DFT (r2SCAN) run on Rh2ScSi2 (I4/mmm, #139) finished: volume = 15.4 Å³/atom
DFT (r2SCAN) run on Ga3InO6 (P-1, #2) finished: formation energy = -2.02 eV/atom
DFT (r2SCAN) run on Rh3NdB2 (P6/mmm, #191) finished: volume = 13.4 Å³/atom [observed: volume = 13.33 Å³/atom (diffraction)]
DFT (r2SCAN) run on NaGeN(10-10) (P6_3mc, #186) finished: surface energy = 0.96 J/m2
DFT (r2SCAN) run on Ru5WSi4 (R-3m, #166) finished: density = 10.25 g/cm³, energy above competing phases = 154 meV/atom, cohesive energy = 6.20 eV/atom, states at Fermi level = 0.49 per eV per atom
DFT (r2SCAN) run on Ti2GeN (P6_3/mmc, #194) finished: density = 5.90 g/cm³, energy above competing phases = 23 meV/atom, states at Fermi level = 0.51 per eV per atom
DFT (r2SCAN) run on Fe4MnTi (P-3m1, #164) finished: volume = 12.6 Å³/atom
r2SCAN+rVV10 run on HgAg2SiTe3Se (Cm, #8) finished: density = 6.42 g/cm³, energy above competing phases = 45 meV/atom, cohesive energy = 2.91 eV/atom
DFT (r2SCAN) run on TiPN3 (C2/c, #15) finished: density = 4.08 g/cm³, energy above competing phases = 76 meV/atom, cohesive energy = 5.51 eV/atom
DFT (r2SCAN) run on Al3TiTh2(01-15) (R-3m, #166) finished: work function = 3.69 eV
r2SCAN+U run on Cr3Fe2MgO8 (R3m, #160) finished: density = 4.71 g/cm³, energy above competing phases = 11 meV/atom
DFT (r2SCAN) run on CuMnZr4(310) (I422, #97) finished: work function = 3.63 eV
r2SCAN+rVV10 run on GaLaSe2 (Pm, #6) finished: volume = 24.6 Å³/atom
r2SCAN+DMFT at 600 K with a fixed double counting run on L10 PdFe, double counting: fixed, kelvin: 600 finished: magnetic ions' share of the states at the poorer edge of the gap by DMFT, taken as 0 if there is no gap or a wide band sets it = 0.00 %
r2SCAN with spin-orbit coupling run on HfAs2 (Pnma) finished: separation of the Weyl points nearest the Fermi level by r2SCAN = 0.00 Å⁻¹
r2SCAN+rVV10 run on MoCs2I6 (Fm-3m, #225) finished: density = 5.03 g/cm³, energy above competing phases = 8 meV/atom, cohesive energy = 2.78 eV/atom, states at Fermi level = 0.73 per eV per atom
DFT (r2SCAN) run on Li8PtO6 (R-3), (0001) surface finished: ionization potential = 3.30 eV
DFT (r2SCAN) run on Al2MgO4 spinel (Fd-3m, #227) finished: density = 3.58 g/cm³, energy above competing phases = -41 meV/atom, cohesive energy = 6.15 eV/atom [observed: density = 3.582 g/cm³ (spinel), cohesive energy = 6.101 eV per atom]
DFT (r2SCAN) run on Ga2BaLi2Ge2 (R-3m, #166) finished: bulk modulus = 48 GPa
r2SCAN+rVV10 run on GaBa2LiS4 (P2_1/m, #11) finished: formation energy = -1.85 eV/atom
a learned potential, quasi-harmonic to first order, on a structure that the potential relaxed and DFT didn't run on spinel ZnIn2O4 (Fd-3m) finished: thermal expansion along c at 300 K by a learned potential = 5.8 10⁻⁶/K
DFT (r2SCAN) run on ε-TaN (P-62m, #189) finished: density = 14.25 g/cm³, energy above competing phases = -107 meV/atom, cohesive energy = 7.69 eV/atom, states at Fermi level = 0.08 per eV per atom [observed: density = 13800 kg/m³ (ε, hexagonal), cohesive energy = 7.8 eV per atom (hexagonal, atomization enthalpy at 298 K, thermochemical cycle)]
DFT (r2SCAN) run on HgTi (P4/mmm, #123) finished: bulk modulus = 113 GPa
DFT (r2SCAN) run on GaZn2LiSe4(001) (I-42m, #121) finished: surface energy = 0.56 J/m2